Simulation summary

PET-OMat-S (machine-learned potential) predicts that CoCu2Al (Immm) has a volume of 12 Å³ per atom.
rev-vdW-DF2 gives Mo4SSe7 (Pm) (+0.75% biaxial strain in the (001) plane) a volume of 20 Å³ per atom.
LDA predicts that W$_2$MoO$_9$ (tungsten molybdenum oxide) (Cmmm) ((010) in-plane biaxial strain of -4.5%) has a volume of 14 Å³ per atom.
Experimentally, unstrained MnB (Pnma) has a volume of 8.58 Å³/atom (diffraction). PBEsol gives FeB-type MnB ((001) in-plane biaxial strain of +1.5%) a volume of 8 Å³ per atom.
SCAN gives B20 RuGe (P2$_1$3) (under 2 GPa) a volume of 14 Å³ per atom.
PBE predicts that TiMoGe$_2$ (titanium molybdenum germanide) (P$\bar{6}$m2) has a volume of 16 Å³ per atom.
Measurements on unstrained LaAlO3 (Pm-3m) find a volume of 11.11 Å³/atom (diffraction). PBEsol predicts that LaAlO$_3$ (lanthanum aluminum oxide) (Imma) ((001) in-plane biaxial strain of -2%) has a volume of 11 Å³ per atom.
PBE gives HfWO$_5$ (hafnium tungsten oxide) (I4mm) (under 2.5 GPa) a volume of 19 Å³ per atom.